DFT results

Q: What does r2SCAN+rVV10 give for Be₃Zn₂Te₅ (R3m)?
A: The computed minimum direct energy gap is 2.646 eV.

Task: estimate the HLE16 result for HfTi2S6 (P-31m).
Answer: computed minimum direct energy gap 0.767 eV

Task: estimate the hybrid DFT (HSE06) result for K₄Na₂PSb (P-6m2).
Answer: computed minimum direct energy gap 0.806 eV

Q: What does r2SCANh give for hafnium trisulphide (HfS₃) (P2₁/m)?
A: The computed minimum direct energy gap is 2.055 eV.
In the lab, HfS3 (monoclinic ZrSe3-type, P21/m) shows a smallest direct gap of 2.3 eV (nanostructure, UV-vis-NIR absorption).

Q: What does BEEF-vdW give for SnSb₂Te₄ (R-3m) (biaxially strained by -2.4% in the (0001) plane)?
A: The computed minimum direct energy gap is 0.523 eV.

Task: estimate the hybrid DFT (HSE06) result for Cs₂Sr₂PBi (P4mm) (biaxially strained by +3% in the (100) plane).
Answer: computed minimum direct energy gap 1.287 eV

Task: estimate the DD-r2SCANH+SOC result for yttrium monoaluminate (YAlO₃) (Imma).
Answer: computed minimum direct energy gap 7.205 eV

Q: What does hybrid DFT (HSE06) give for BeHgMg₂S₄ (R3m)?
A: The computed minimum direct energy gap is 2.323 eV, the directionally averaged hole effective mass (harmonic mean) is 0.551 m0, the GH is 20.37 GPa, the VRH-averaged elastic modulus E is 55.23 GPa, the stiffness matrix element C11 is 86.49 GPa and the stiffness matrix element C12 is 46.96 GPa.

Q: What does optB88-vdW give for wolframite-type magnesium molybdate (biaxially strained by -1.2% in the (001) plane)?
A: The computed minimum direct energy gap is 2.608 eV.
In the lab, MgMoO4 (C2/m) shows an optical gap of 4.97 eV (the energy at which the edge's Urbach tails converge, from 100 to 500 K, by optical absorption, on a single crystal).

Q: What does DFT (LDA) give for Cu2ZnSiS2Se2 (Fmm2) (at 6 GPa)?
A: The computed minimum direct energy gap is 1.088 eV.

Task: estimate the B3PW91 result for GeInSbSe (P3m1).
Answer: computed minimum direct energy gap 1.079 eV

Q: What does r2SCAN0 give for Al5As2Sb3 (Imm2)?
A: The computed minimum direct energy gap is 2.390 eV.

Task: estimate the r2SCAN+SOC result for M'-LuTaO4 (P2/c) (+1.2% biaxial strain in the (100) plane).
Answer: computed minimum direct energy gap 4.851 eV

Q: What does r2SCAN+D3(BJ)-ATM give for InAlBSb₃ (Pmn2₁)?
A: The computed minimum direct energy gap is 0.328 eV.

Q: What does hybrid DFT (HSE06) give for CdHgZn₂S₄ (P-42m) (shear strain of +1.8% between the [110] and [001] directions)?
A: The computed minimum direct energy gap is 1.975 eV, the strain-induced change in total energy is 0.805 meV per atom and the shear component of the stress tensor is 0.630 GPa.

Task: estimate the B1WC result for γ-indium(II) selenide (P = 3 GPa).
Answer: computed minimum direct energy gap 1.180 eV
Experimentally, InSe (rhombohedral, R3m) at ambient pressure has a smallest direct gap of 1.35 eV.

Q: What does ωB97X give for Ge₃P₄ (P-43m)?
A: The computed minimum direct energy gap is 4.896 eV.

Task: estimate the HISS+SOC result for BeZn4S4Se (Imm2).
Answer: computed minimum direct energy gap 3.789 eV

Q: What does DFT (r2SCAN) give for ordered Rb₀.₅K₁.₅O (P-4m2)?
A: The computed minimum direct energy gap is 2.111 eV.

Task: estimate the optB86b-vdW result for LiC₂HO₂ (P-1) ([100] axis strained uniaxially by -1.5%).
Answer: computed minimum direct energy gap 3.271 eV

Q: What does DD-r2SCANH give for AlB2N3 (Cm) (at 4 GPa)?
A: The computed minimum direct energy gap is 5.391 eV.

Q: What does hybrid DFT (HSE06) give for ordered Mg₀.₇₅Hg₀.₂₅S (Cmmm) (shear strain of +3.6% between the [100] and [010] directions)?
A: The computed minimum direct energy gap is 1.140 eV, the strain-induced change in total energy is 3.438 meV per atom and the shear component of the stress tensor is 1.651 GPa.

Task: estimate the WC result for LiAlC₂O₆ (R-3).
Answer: computed minimum direct energy gap 5.317 eV

Q: What does HSE06+D3(BJ) give for Ga4Te3Se (P3m1) (at 1.5 GPa)?
A: The computed minimum direct energy gap is 0.980 eV.

Q: What does HSEsol give for 2H-CuAlO2 (P63/mmc) (+1.6% biaxial strain in the (10-10) plane, other dimensions held)?
A: The computed minimum direct energy gap is 3.887 eV, the strain-induced change in total energy is 8.477 meV per atom and the average in-plane normal stress (+ tensile, − compressive) is 8.368 GPa.

Q: What does GW (G0W0 from r2SCAN) give for ordered Cd₀.₅Zn₀.₅Te (Pmm2) (biaxially strained by -2% in the (001) plane)?
A: The computed minimum direct energy gap is 1.907 eV.

Q: What does DFT (r2SCAN) give for Al₂ZnSnN₄ (Pm)?
A: The computed minimum direct energy gap is 1.240 eV.

Task: estimate the DSH result for CaZn₂O₃ (Immm).
Answer: computed minimum direct energy gap 4.485 eV

Q: What does DFT (r2SCAN) give for RbScC₂O₆ (R-3)?
A: The computed minimum direct energy gap is 4.009 eV.

Q: What does hybrid DFT (HSE06) give for Sr₃Sc₂Cu₂O₅Se₂ (I4/mmm)?
A: The computed minimum direct energy gap is 2.711 eV.
In experiments on it, the band gap is 2.9 eV.

Q: What does GW (G0W0 from HSE06) give for MgCd2WO6 (R3) (on the lattice of MgZn2WO6)?
A: The computed minimum direct energy gap is 4.949 eV.

Task: estimate the GW (G0W0 from HSE06) result for Ba2Ta2O7 (Imma) (+2.4% shear strain between [001] and [010]).
Answer: computed minimum direct energy gap 5.180 eV